We ran PBEsol on B1 Ba1 Br1 O3 Pb1 (space group P3) (biaxially strained by +2.4% in the (0001) plane) and found that its volume is 23 Å³ per atom.
We ran r2SCAN+SOC on Na3AlP2 (space group Ibam) and found that its volume is 22 Å³ per atom. In experiments on it, the volume is 22.63 Å³/atom (diffraction).
When Ge1 Pb2 Te3 (space group P-3m1) (under an applied pressure of 6 GPa) is calculated with LDA, the volume is 27 Å³ per atom.
We ran r2SCAN+rVV10 on Br4 Cl1 Ga2 I1 (space group Cm) and found that its volume is 28 Å³ per atom.
We ran r²SCAN on HT-lithium cobaltate and found that its volume is 8 Å³ per atom. In experiments on LiCoO2 (R-3m), the volume is 8.06 Å³/atom (diffraction).
When BaPtH4 (space group Immm) is calculated with OFR2, the volume is 14 Å³ per atom.
When half-Heusler TiIrAs (space group F-43m) (at 2 GPa) is calculated with SevenNet-0 (machine-learned potential), the volume is 17 Å³ per atom.
We ran LDA on RbTaF6 (space group Fm-3m) and found that its volume is 24 Å³ per atom.